Simulation summary

LaSc (space group P4/mmm, #123) (-1% equibiaxial strain in (001)) was studied in DFT-PBEsol, where its volume equals 28.4 Å^3/atom.
Within r²SCAN+rVV10, Mo3VS8 (space group P-6m2) (remark: doubtful: it includes the strain energy of another functional's geometry) is found to have an E_f of -1.06 eV/atom.
RbKV2F8 (space group Pmmn, #59) was studied in DFT-r2SCAN, where its magnetization M equals 0.00 μB per atom.
Within PET-MAD-S 1.6 (machine-learned potential), aluminium sulphide (Al2S3) (space group R-3c, #167) (-1.5% equibiaxial strain in (0001)) is found to have a total energy per atom referenced to zero strain of 5.688 meV atom⁻¹ and an avg. in-plane stress (+ = tension) of -3.567 GPa.
Within DFT-PBEsol, W2MoSi6 (space group C222) (at 2.5 GPa) is found to have a min. optical phonon freq. at Γ (imag. as negative) of 157.8 cm^-1.
Sn2Si3 (space group Cm) (+1% biaxial strain in the (001) plane) was studied in DFT-r2SCAN, where its longest Si bond length in the first coordination shell equals 2.632 Å and its lattice strain Δd/d0 of the (001) planes equals -0.662 %.
manganese phosphorus trisulfide (MnPS3) (space group C2/m, #12) (+0.75% strain applied along the [010] axis) was studied in rev-vdW-DF2, where its largest single-site spin moment (m_max) equals 4.160 Bohr magnetons, its total energy per atom referenced to zero strain equals 0.269 meV atom⁻¹ and its uniaxial stress σ (positive in tension) equals 0.653 GPa. As measured, unstrained MnPS3 (C2/m) has an ordered moment of 4.43 μB (for Mn, by neutron diffraction).
Within DFT-PBEsol, PtCu3 (space group Pm-3m) is found to have a density ρ of 12.96 g cm⁻³, a mean distance to the closest neighbouring atom of 2.595 Å, a unit-cell parameter a of 3.670 Å and an average Pt-site bond length (12 nearest neighbors) of 2.595 Å. When it is measured, a = 3.68 Å (cP4).